PBEsol+DMFT predicts that PtNi₂Co₃ in P4/mmm, No. 123 has a theoretical E_gap of 0.00 eV.
DD-RSH-CAM gives BeHgZn₂S₄ in R3m, No. 160 (+1.5% uniaxial strain along [1-100], other dimensions held) a theoretical E_gap of 2.44 eV.
r2SCAN+D3(BJ) gives Al4P2AsSb in Amm2 (-1.5% biaxial strain in the (001) plane) a theoretical E_gap of 0.56 eV.
PBEsol gives VW₂C₂ in Immm, No. 71 a theoretical E_gap of 0.00 eV.
HSEsol gives YInO₃ (yttrium indium oxide) in R3c, No. 161 a theoretical E_gap of 4.33 eV. In the lab, YInO3 (P63cm) shows a band gap of 3.8 eV (powder, diffuse reflectance edge).
r2SCAN gives NbVN₂ in P3m1, No. 156 a theoretical E_gap of 0.00 eV.
PBEsol gives BiSbO₃ in Pna2₁, No. 33 (+3% uniaxial strain along [100], other dimensions held) a theoretical E_gap of 2.29 eV.
HISS predicts that Ta₂NbPt₃Al₆ in Cmmm, No. 65 has a theoretical E_gap of 0.00 eV.